Simulation summary

Crystal & Space group & System & Theory & Remark & Result & measured \\
\hline
InLiS & P4/mmm & - & MACE-MPA-0 (machine-learned potential) & - & lowest optical phonon at the zone centre (negative if imaginary) -63.94 cm⁻¹ & - \\
MgZr2O5 & Cmcm & +1.5% biaxial strain in the (001) plane, other dimensions held & DFT-PBE & - & mean electron mass 1.63 electron masses & - \\
Sc4O3S3 & P2/m & at 4 GPa & DFT (r2SCAN) & - & lattice constant a 6.214 Å; lattice constant b 3.320 Å; lattice constant c 7.502 Å; density 3.553 g/cm³; mean distance to the nearest neighbour 2.229 Å; shortest distance from O to its first shell of neighbours 2.073 Å & - \\
In2Ga5As7 & Cm & Cm order with 33% unlike pairs & PET-MAD-S 1.6 (machine-learned potential) & - & energy relative to the Cm order with 48% unlike pairs 1.373 meV/atom & - \\
tetragonal spinel ZnV2O4 & - & uniaxial ε_[110] = +2.4%, ε⊥ = 0 & DFT-PBE & - & density of states within about 0.4 eV of the Fermi level 0.660 states/eV per atom; largest spin moment on one atom 1.358 μB; energy relative to the unstrained cell 4.198 meV/atom; uniaxial stress, positive in tension 5.760 GPa & unstrained ZnV2O4 (I41/amd): ordered moment = 0.65 μB (for V, 1.8 K, neutron powder diffraction) \\
ordered Ge0.5Sn0.5S0.5Se0.5 & R3m & +2% biaxial strain parallel to (0001) & DFT-PBE & doubtful: the gap is so narrow that the bands may be crossed or inverted & calculated band gap 0.1 eV & - \\
TiPtS4 & P2/m & - & DFT-PBE & - & calculated smallest direct gap 0.492 eV & - \\
FeCo2Ga & Cmmm & +2% biaxial strain in the (001) plane & DFT-PBEsol & - & volume 12 Å³ per atom & unstrained FeCo2Ga (Fm-3m): volume = 11.80 Å³/atom (diffraction) \\
In3Na5O4 & Pm & - & SevenNet-l3i5 (machine-learned potential) & - & volume 21 Å³ per atom & - \\
InGaAl2N4 & Cm & +2.4% uniaxial strain along [010], other dimensions held & DFT-PBEsol & - & lowest optical phonon at the zone centre (negative if imaginary) 120.3 cm⁻¹; mean electronic relative permittivity 5.710; long-wavelength refractive index (mean over directions) 2.390 & - \\
monoclinic Gd2O3 & C2/m & - & DFT (r2SCAN) & - & net moment 2.8 μB per atom & - \\
LiY2Si2 & P4/mbm & - & DFT-PBE & - & elastic constant C33 122.3 GPa; elastic constant C44 68.88 GPa; Poisson's ratio (Hill average) 0.218; longitudinal speed of sound in a polycrystal 5.945 km/s; transverse speed of sound in a polycrystal 3.571 km/s; elastic Debye temperature 423.5 K & - \\
Fe4Co3 & R3 & under an applied pressure of 5 GPa & SevenNet-l3i5 (machine-learned potential) & - & volume 11 Å³ per atom & - \\
Y2InGaO6 & P-6m2 & - & HSEsol & - & calculated smallest direct gap 4.155 eV & - \\
NaCl-type silver chloride & - & - & rSCAN & - & mean electron mass 0.28 electron masses & electron mass = 0.431 m_e (polaron mass, cyclotron resonance) \\
TiSiC2 & R3m & uniaxial ε_[0001] = +1.6%, ε⊥ = 0 & DFT-PBEsol & without LO-TO splitting & top optical phonon 729 cm⁻¹ & - \\
MgZn2SeTe2 & P3m1 & - & GW (G₀W₀@PBE) & - & calculated smallest direct gap 1.316 eV & - \\
PdRh3 & Pm-3m & - & DFT-PBEsol & - & Poisson's ratio (Hill average) 0.293; longitudinal speed of sound in a polycrystal 5.950 km/s; transverse speed of sound in a polycrystal 3.217 km/s; elastic Debye temperature 446.2 K & - \\
InBSb2 & R3m & - & SevenNet-l3i5 (machine-learned potential) & - & energy of formation 0.4 eV per atom & - \\
VWTe4 & - & freestanding sheet & WC & - & work function 4.9 eV & - \\
scheelite SrWO4 & I41/a & +3.6% uniaxial strain along [001] & HSE06@PBE & - & calculated band gap 6.3 eV & - \\
Ge5Si & Imm2 & +1.5% biaxial strain in the (001) plane, other dimensions held & DFT (r2SCAN) & - & hole mass (harmonic mean over directions) 0.071 m_e; energy relative to the unstrained cell 5.440 meV/atom; mean in-plane stress, positive in tension 2.516 GPa & - \\
Na6SiWO8 & P2 & ε_biax = +1% in the (100) plane, all other strains zero & DFT-PBEsol & doubtful & mean electron mass 3.67 electron masses & - \\
Ta7Fe6 & R-3m & - & DFT-PBEsol & - & energy of formation -0.2 eV per atom & - \\